MoRu<sub>6</sub>Ti (space group P-6m2, #187)
functional: MACE-MPA-0 (machine-learned potential)
lowest zone-center optical phonon frequency (negative if imaginary): 92.33 cm⁻¹

Y2HfTiO7 (space group C2/m), C2/m order with 0% unlike pairs
functional: WC
formation enthalpy: -3.6 eV per atom

Cd<sub>2</sub>RhW (space group Fm-3m, #225)
functional: PBE
volume: 17 Å³ per atom

GaS (space group R-3m)
functional: HSEsol
theoretical minimum vertical band gap: 2.371 eV
measured: GaS (3-layer polytype, R-3m): band gap = 2.55 eV (film, room-temperature photoluminescence)